First-principles data

* Mg2B (P-3m1): DFT-r2SCAN average volume per atom 15.8 Å^3/atom
* Ba3Ca4Au4 (Immm): r2SCAN+rVV10 average volume per atom 32.4 Å^3/atom
* La5Pb4 (Pnma): DFT-r2SCAN average volume per atom 34.8 Å^3/atom
* RbGd2CuSe4 (Cmcm): r2SCAN+rVV10 average volume per atom 26.5 Å^3/atom; vs experiment: volume = 26.63 Å³/atom (diffraction)
* alpha-Si3N4: SCAN average volume per atom 10.4 Å^3/atom; vs experiment: volume = 10.49 Å³/atom (diffraction)
* Mn2Fe3Ga3 (C2/m): DFT-r2SCAN average volume per atom 13.2 Å^3/atom
* La3As2Se (Immm): DFT-r2SCAN average volume per atom 29.3 Å^3/atom
* C4H6O5N6 (P21): r2SCAN+rVV10 average volume per atom 9.4 Å^3/atom; vs experiment: volume = 10.02 Å³/atom (173 K, diffraction)
* Mo3Al2Si4 (C2): DFT-r2SCAN average volume per atom 13.9 Å^3/atom
* Hf6Zr3N (Cmc2_1): DFT-r2SCAN average volume per atom 20.8 Å^3/atom
* ReBe16Sn7Ge8As32 (P-4): DFT-r2SCAN average volume per atom 20.9 Å^3/atom
* CoRh2Pb3 (Pmma): DFT-r2SCAN average volume per atom 20.5 Å^3/atom